Computed values

Task: estimate the EAM (force field) result for PtPd6Au (P4/mmm).
Answer: lowest optical phonon at the zone centre (negative if imaginary) 77.46 cm⁻¹

Task: estimate the HSE06 hybrid DFT result for rhombohedral GaB4AsSb4 (R3m).
Answer: calculated band gap 1.07 eV

Task: estimate the DFT (PBEsol) result for Nb3Fe2Au (P4/mmm).
Answer: density of states within about 0.2 eV of the Fermi level 0.977 states/eV per atom, spin polarisation near the Fermi level 8.20 %, shear modulus (Hill average) 67.40 GPa, Young's modulus (Hill average) 183.0 GPa, elastic constant C11 319.5 GPa and elastic constant C12 135.2 GPa

Task: estimate the vdW-DF3-opt2 result for hexagonal Zn2BaSi (P6_3/mmc).
Answer: density of states within about 0.2 eV of the Fermi level 0.597 states/eV per atom

Q: What does r²SCAN+rVV10 give for rhombohedral NiPt3Te8 (R-3m)?
A: The density of states within about 0.4 eV of the Fermi level is 0.360 states/eV per atom.

Q: What does r2SCAN meta-GGA give for tetragonal SnO2 (I4/m) (shear strain of +1.12% between the [100] and [001] directions)?
A: The mean distance to the nearest neighbour is 2.056 Å, the shortest distance from Sn to its first shell of neighbours is 2.046 Å and the longest distance from Sn to its first shell of neighbours is 2.111 Å.

Q: What does DFT (PBEsol) give for Pd7Si (Fm-3m)?
A: The density is 11.23 g/cm³, the mean distance to the nearest neighbour is 2.724 Å, the lattice constant a is 7.705 Å and the mean distance from the Pd site to its 12 nearest neighbours is 2.724 Å.

Q: What does r²SCAN+D3(BJ) give for triclinic SnTeS4 (P-1) (ordered, space group P-1, 50% unlike pairs)?
A: The energy relative to the C2/m order is -7.521 meV/atom.

Q: What does evGW0@PBEsol give for triclinic ordered Cd0.375Hg0.625O (P1) (P = 6 GPa)?
A: The calculated band gap is 1.38 eV.

Q: What does HSE12s give for A15 SnV3 (-1% (111) biaxial strain)?
A: The calculated band gap is 0.00 eV.
In experiments on unstrained SnV3 (Pm-3n), the band gap is 0 eV (a metal, no gap).

Task: estimate the HSE06 hybrid DFT result for orthorhombic CuBiSrS2Se (Cmcm) (using the SrYCuS2Se cell parameters).
Answer: calculated band gap 2.41 eV

Q: What does MACE-MPA-0 (machine-learned potential) give for HfNbW2Si2 (Amm2)?
A: The formation energy is -0.16 eV/atom.

Q: What does HSE06 hybrid DFT give for orthorhombic PdSiTe (Pca2_1) (+1% (100) biaxial strain) (remark: doubtful: the average over energy may be far from the value at the Fermi level itself, and can even change the other way)?
A: The density of states within about 0.4 eV of the Fermi level is 0.135 states/eV per atom.

Task: estimate the DFT (PBEsol) result for rhombohedral BiLaBa2O6 (R-3).
Answer: volume 16.8 Å³/atom

Task: estimate the optB88-vdW result for monoclinic ordered CaAuGa1.5Al0.5 (Cm).
Answer: density of states within about 0.2 eV of the Fermi level 0.306 states/eV per atom

Task: estimate the WC result for tetragonal Ir2BaB2 (I4/mmm).
Answer: density of states within about 0.2 eV of the Fermi level 0.255 states/eV per atom